Calculated properties

compound; symmetry; system; theory; result; measured
brownmillerite-type dicalcium aluminate; -; Co incorporated on the Ca sublattice, 1-in-8 replacement; PBEsol+U; "cell spin magnetic moment 3 Bohr magnetons; maximum local spin moment 2.732 Bohr magnetons"; -
Ruddlesden–Popper Sr3Ti2O7; I4/mmm, #139; -; HISS; "calculated widest band gap in the vicinity of the Fermi level 4.197 eV; calculated gap between the highest occupied and lowest unoccupied levels 4.197 eV"; band gap = 3.14 eV (powder, UV-visible diffuse reflectance)